Calculated properties

Crystal	Space group	System	Functional	Remark	Atomic volume [Å^3/atom]	measured
Cs2TaOBr5	I4mm	at 3 GPa	SG4	-	28.6	-
CaSn2S3	P-3m1	at 1.5 GPa	HSE	-	23.9	-
Nb2MoGe2	P4/mbm	-	r²SCAN	-	16.2	-
Gd4MnFe3Si4	I-42m	-	PET-OMat-S (machine-learned potential)	-	18.4	-
C	C2/m	-	GFN1-xTB (tight binding)	-	6.0	C (Fd-3m): volume 5.67 Å³/atom (diffraction)
AgNiIn2	P3m1	-	rSCAN	-	19.1	-
Co2N	Pbcn	-	MACE-MPA-0 (machine-learned potential)	-	8.9	Co2N (Pnnm): volume 9.52 Å³/atom (diffraction)
MnTaSe3	P2_1/m	-	r²SCAN+rVV10	doubtful: it relaxed to a cell whose proportions differ from the given one's by over 8%	20.7	-
PtAuF4	C2/m	-	WC	-	15.4	-
ZrNbCAs	P-3m1	(10-10) plane strained biaxially by +2.4%	GGA-PBEsol	-	15.3	-
HgZn7S7Se	P3m1	-	r²SCAN	-	20.6	-
Au2Ag2Ga	P4/mbm	-	r²SCAN	-	18.6	-